First-principles data

Within first-order quasi-harmonic phonons in HSE06 (with r²SCAN's k-mesh correction), CdCN<sub>2</sub> in R-3m is found to have a HSE06 equilibrium volume at room temperature with phonon contributions of 13.53 Å³/atom and a fraction of the positive contribution to thermal expansion canceled by modes with negative Grüneisen parameters at room temperature (HSE06) of 0.00 %. In the lab, it shows a volume of 13.10 Å³/atom (diffraction). Sc<sub>3</sub>GaC in Pm-3m was studied in first-order quasi-harmonic phonons in HSE06 (with r²SCAN's k-mesh correction), where its HSE06 equilibrium volume at room temperature with phonon contributions equals 17.99 Å³/atom and its fraction of the positive contribution to thermal expansion canceled by modes with negative Grüneisen parameters at room temperature (HSE06) equals 0.00 %.